Calculated properties

VTiCN (R3m) / PET-OMAD-S (machine-learned potential) / cell volume per atom: 9.1 Å^3/atom
V2ZnO (Cmcm) / HSE06 / formation enthalpy: -0.99 eV/atom
CsCuF6 (R-3), fixed CsAuF6 cell / PBEsol / directional harmonic mean hole mass ⟨1/mh*⟩⁻¹: 7.359 m₀
TiAlO3 (Pnma), under uniaxial strain of +1.5% in the [010] direction / r²SCAN / calculated VBM–CBM gap: 0.00 eV
Fe14CoNi (I4/mmm) / WC / net magnetic moment μ: 2.15 Bohr magnetons per atom
OsSn2 (I4/mcm), under uniaxial strain of -3% in the [100] direction / PET-MAD-S 1.6 (machine-learned potential) / cell volume per atom: 19.4 Å^3/atom
orthorhombic CaZrO3, under 4 GPa pressure / rigid-ion Morse (force field) / cell volume per atom: 12.6 Å^3/atom; vs measured: CaZrO3 (Pnma) at ambient pressure: volume = 12.87 Å³/atom (diffraction)
Fe7Pd (I4/mmm) / SevenNet-0 (machine-learned potential) / incompressibility: 163 GPa
Co3Cu3Sb2 (Amm2) / PET-OMat-S (machine-learned potential) / incompressibility: 123 GPa
Hf3VC3N (R3m) / optB86b-vdW (remark: doubtful: it includes the strain energy of another functional's geometry) / formation enthalpy: -1.16 eV/atom
MoTlOCl4 (C2), under uniaxial strain of +3% in the [001] direction / PBEsol+DMFT / largest local d moment surviving at long times in the paramagnet: 0.901 μ_B / largest instantaneous d-shell moment m_inst: 1.717 μ_B
CdHg2S2Se (R3m), -2.25% biaxial strain in the (0001) plane, other dimensions held / GAM / energy difference ΔE with respect to the unstrained lattice: 10.43 meV/atom / average in-plane normal stress (+ tensile, − compressive): -2.347 GPa